DFT results

At the MACE-MPA-0 (machine-learned potential) level, hcp Ge shows an average volume per atom of 19.6 Å^3/atom. Experiment gives Ge (Fd-3m) a volume of 22.64 Å³/atom (298 K, diffraction).
According to LDA, MgGeN2 in #187 has an average volume per atom of 14.2 Å^3/atom.
According to PET-OMat-S (machine-learned potential), the barium chromium antimonide BaCrSb2 in #139 has an average volume per atom of 31.2 Å^3/atom.
According to optB88-vdW, MgO in Fm-3m has an average volume per atom of 9.7 Å^3/atom. Experiment gives MgO (Fm-3m) a volume of 9.34 Å³/atom (300 K, diffraction).
At the PBE level, the Ho-Mn-Ga compound HoMnGa3 in #123 shows an average volume per atom of 17.8 Å^3/atom.
At the r²SCAN+D3(BJ) level, SnSe2 in Ibam (+1.5% uniaxial strain along [100]) shows an average volume per atom of 33.0 Å^3/atom. As measured, unstrained SnSe2 (P-3m1) has a volume of 25.64 Å³/atom (diffraction).
According to r²SCAN, the silver bismuth antimonide Ag2BiSb in #187 has an average volume per atom of 24.7 Å^3/atom.
According to Stillinger-Weber (force field), ordered ZnS0.2Se0.4Te0.4 in #44 (-1.6% uniaxial strain along [100]) has an average volume per atom of 24.4 Å^3/atom.
At the PET-OMat-S (machine-learned potential) level, the palladium cobalt boride Pd3CoB4 in #6 shows an average volume per atom of 10.0 Å^3/atom.
At the PBE level, the copper indium oxide CuIn5O8 in #216 (+1% uniaxial strain along [001]) shows an average volume per atom of 13.8 Å^3/atom.
At the MACE-MPA-0 (machine-learned potential) level, the niobium vanadium carbide Nb4VC5 in #166 (+2% biaxial strain in the (11-20) plane) shows an average volume per atom of 11.2 Å^3/atom.
According to GFN1-xTB (tight binding), the niobium tungsten selenide NbWSe4 in #187 (+1.2% biaxial strain in the (0001) plane) has an average volume per atom of 18.7 Å^3/atom.
At the PBEsol level, elpasolite Cs2LiLaCl6 shows an average volume per atom of 29.7 Å^3/atom.
According to MACE-MPA-0 (machine-learned potential), the Pd-Au-Cu compound PdAu2Cu in #156 (at 8 GPa) has an average volume per atom of 15.3 Å^3/atom.
According to r²SCAN, zinc-blende ZnTe has an average volume per atom of 28.6 Å^3/atom. In the lab, it shows a volume of 28.22 Å³/atom (diffraction).
At the rigid-ion Morse (force field) level, BaCaTi2O6 in P4mm (+1.5% biaxial strain in the (001) plane) (remark: doubtful) shows an average volume per atom of 12.3 Å^3/atom.
According to r²SCAN, Y2NbTe2S in #164 has an average volume per atom of 24.2 Å^3/atom.
According to PBE, the lead zirconium tin oxide Pb2ZrSnO6 in #160 has an average volume per atom of 14.7 Å^3/atom.
According to PBE, the tin zinc oxide Sn3ZnO4 in #221 has an average volume per atom of 15.4 Å^3/atom.
According to PET-MAD-S 1.6 (machine-learned potential), Zn2PH in #187 has an average volume per atom of 16.0 Å^3/atom.
According to PBEsol, HfSiO4 in #123 has an average volume per atom of 9.3 Å^3/atom. Experiment gives HfSiO4 (I41/amd) a volume of 10.73 Å³/atom (diffraction).
According to PBEsol, rock-salt LaTe in #225 has an average volume per atom of 32.6 Å^3/atom. Experiment gives it a volume of 33.22 Å³/atom (diffraction).
At the PET-OMAD-S (machine-learned potential) level, the La-Zn compound LaZn in #221 shows an average volume per atom of 24.9 Å^3/atom. In the lab, it shows a volume of 26.37 Å³/atom (diffraction).
At the PBEsol level, ordered Si0.5Ge0.5 in #8 shows an average volume per atom of 21.3 Å^3/atom.